Calculated properties

β-NaFeO2-type LiGaSe2 by PBE0 → cell length a 6.884 angstrom, cell length b 8.279 angstrom, length of lattice vector c 6.588 angstrom [experiment: a = 6.832, b = 8.237, c = 6.535 Å (diffraction, on the paper's own axes)]
Co3Al2Si3O12 (space group Ia-3d) by rVV10 → B_0 170 GPa
CsCl-type LaMg by B3LYP → volume per atom 32.3 Å3/atom [experiment: volume = 31.17 Å³/atom (diffraction)]
N1 Ti1 by HSEsol → total magnetic moment per atom 0.00 μB/atom
covellite CuS (space group No. 194) by B3LYP → total magnetic moment per atom 0.00 μB/atom
Cd1 Cs1 Te3 Tm1 (space group No. 63) by r²SCAN, corrected for spin-orbit coupling (remark: 4f levels left out) → theoretical smallest direct gap 1.71 eV [experiment: band gap = 2.01 eV (orthorhombic)]
TaV2 Laves phase (space group No. 227) by optB86b-vdW → B_0 205 GPa [experiment: bulk modulus = 194 GPa (C15, 298 K)]
L12 Zr3Al by B3LYP → cell length a 4.407 angstrom [experiment: a = 4.372 Å (Cu3Au type)]
Ga1 Te2 Tl1 (space group No. 140) by SCAN → volume per atom 31.3 Å3/atom [experiment: volume = 30.48 Å³/atom (diffraction)]
dolomite CaMg(CO3)2 (space group No. 148) by SCAN → isotropic modulus of rigidity 50.6 GPa, Young's modulus of a randomly oriented polycrystal 130 GPa, orientation-averaged Poisson's ratio 0.288, C11 219 GPa, C12 73.5 GPa, C13 63.9 GPa [experiment: shear modulus = 45.72 GPa (trigonal, 298 K, Hill average from measured single-crystal stiffnesses, ultrasonic pulse), Young's modulus = 116.6 GPa (dolomite), Poisson's ratio = 0.292 (trigonal, 298 K, Hill average of single-crystal stiffnesses, ultrasonic pulse), C11 = 205 GPa (ultrasonic), C12 = 71 GPa (dolomite, 298 K), C13 = 57.4 GPa (ultrasonic)]
K2Mg(CO3)2 (space group R-3m) by PBEsol → isotropic modulus of rigidity 26.9 GPa, Young's modulus of a randomly oriented polycrystal 70.0 GPa, orientation-averaged Poisson's ratio 0.299, C11 166 GPa, C12 51.8 GPa, C13 27.1 GPa
AlB2-type ScB2 by BLYP → B_0 181 GPa [experiment: bulk modulus = 196 GPa (powder, high-pressure X-ray diffraction)]
V2C (space group Pbcn) by PBE+D3 → longitudinal sound speed c_l 8.55 km/s, shear sound velocity 4.67 km/s, Debye temperature 706 K [experiment: V2C (phase not stated): Debye temperature = 490 K (calorimetric, low-temperature specific heat)]
BaFe2Se3 (space group Pnma) by PBEsol → spin moment of iron 2.05 μB [experiment: ordered moment = 2.8 μB (orthorhombic Pnma, powder, for Fe, neutron scattering)]
Bi1 Mg2 O6 V1 (space group No. 62) by BLYP (remark: of the electrons alone, at long wavelengths) → refractive index n 1.97, n_max − n_min 0.183
cuprostibite (Cu2Sb) by B3LYP → cell length a 4.107 angstrom, length of lattice vector c 6.237 angstrom [experiment: a = 4.001, c = 6.104 Å (C38 (Cu2Sb type))]
chalcopyrite CuInSe2 (space group No. 122) by revPBE → B_0 48 GPa [experiment: bulk modulus = 72 GPa (X-ray diffraction in a diamond anvil cell)]
B6 Pr1 (space group No. 221) by revPBE → cell length a 4.167 angstrom [experiment: a = 4.12 Å (D2_1 (CaB6 type))]
spinel ZnGa2O4 (space group No. 227), using the r²SCAN-relaxed structure by an optimally tuned hybrid with spin-orbit coupling → theoretical bandgap energy 5.21 eV
Ag4V2O7 (space group Pbca) by PBE (remark: it relaxed far from the starting structure) → theoretical bandgap energy 1.17 eV
MnP-type CrAs by r²SCANh (remark: in its own antiferromagnetic order) → total magnetic moment per atom 0.00 μB/atom [experiment: CrAs (zincblende, F-43m): saturation moment per atom = 1.5 μB (film, 300 K, epitaxial on GaAs(001), field in plane, SQUID magnetometry)]
As2 Na2 O1 Ti2 (space group No. 139) by B3LYP → spin moment of titanium 0.57 μB
rock-salt NbC (space group Fm-3m) by HSEsol (remark: without LO-TO splitting) → ω_max(Γ) 562 cm⁻¹ [experiment: zone-centre TO phonon = 17 THz (zone-centre optical mode, TO and LO not distinguished)]
NaCl-type KI, at the r2SCAN+rVV10 geometry by r²SCAN+rVV10 with independent particles and r²SCAN+rVV10's gap → electronic contribution to the dielectric constant 3.08 [experiment: electronic permittivity = 2.69 (NaCl type)]